Computed values

K2Li4Te3 (Pnma) was studied in r2SCAN, where its heat of formation equals -1.20 eV atom⁻¹.
Cs2LiYBi2 (Pmc21) was studied in r2SCAN+rVV10, where its heat of formation equals -0.73 eV atom⁻¹.
Within r2SCAN, Fe2TiSb (Fm-3m) is found to have a heat of formation of -0.15 eV atom⁻¹.
Within r2SCAN+rVV10, monoclinic BaP2 (P21/c, #14) is found to have a heat of formation of -1.02 eV atom⁻¹.
hexagonal Zn2Sr (P-62m, #189) was studied in r2SCAN, where its heat of formation equals -0.14 eV atom⁻¹.
As measured, AlFeCo2 (alloy, Pm-3m) has a formation enthalpy of -90 kJ/mol (298 K, high-temperature direct synthesis calorimetry). Within r2SCAN, full-Heusler AlFeCo2 is found to have a heat of formation of -0.39 eV atom⁻¹.
monoclinic AuLi3O3 (C2/m, #12) was studied in HSE06, where its heat of formation equals -1.26 eV atom⁻¹.
tetragonal BiMg2Na2Sb (P4mm, #99) was studied in rev-vdW-DF2, where its heat of formation equals -0.48 eV atom⁻¹.
trigonal Th2N2Te (P-3m1, #164) was studied in PBE, where its heat of formation equals -1.73 eV atom⁻¹.
LaNi2Zn (R-3m) was studied in PBE, where its heat of formation equals -0.34 eV atom⁻¹.
Within r2SCAN, rhombohedral LuNaF4 (R-3m, #166) is found to have a heat of formation of -3.89 eV atom⁻¹.
trigonal GaMgSe2Br (P-3m1, #164) was studied in r2SCAN+rVV10, where its heat of formation equals -1.15 eV atom⁻¹.
orthorhombic Cu5KS4 (Amm2, #38) (no spin) was studied in r2SCAN, where its heat of formation equals -0.41 eV atom⁻¹.
Within r2SCAN, NiPdF4 (P21/c) is found to have a heat of formation of -1.81 eV atom⁻¹.
Within PBE+U, cubic Co4La3CaO12 (Im-3, #204) is found to have a heat of formation of -2.31 eV atom⁻¹.
tetragonal Nb2YSi2 (P4/mbm, #127) was studied in r2SCAN, where its heat of formation equals -0.70 eV atom⁻¹.
When LaI3 (α) is measured, the formation enthalpy is -167.4 kcal/mol, or -1.815 eV/atom (298 K). hexagonal LaI3 (P63/mmc, #194) was studied in HSE06+D3, where its heat of formation equals -1.59 eV atom⁻¹.
orthorhombic TlGeI3 (Pnma, #62) was studied in r2SCAN+rVV10, where its heat of formation equals -0.48 eV atom⁻¹.
tetragonal Ru2Mg13Gd3Li2 (P4/mmm, #123) was studied in r2SCAN, where its heat of formation equals -0.09 eV atom⁻¹.
Within PBE, tetragonal Co5Ti3B2 (P4/mbm, #127) is found to have a heat of formation of -0.56 eV atom⁻¹.
Cr3Si-type PtV3 was studied in PBE, where its heat of formation equals -0.43 eV atom⁻¹.
monoclinic VCoKSiO6 (C2, #5) was studied in r2SCAN+U, where its heat of formation equals -2.38 eV atom⁻¹.
orthorhombic InCuRb2Cl6 (Fmm2, #42) was studied in r2SCAN+rVV10, where its heat of formation equals -1.64 eV atom⁻¹.
orthorhombic AgCsBr2 (Cmcm, #63) was studied in r2SCAN, where its heat of formation equals -1.26 eV atom⁻¹.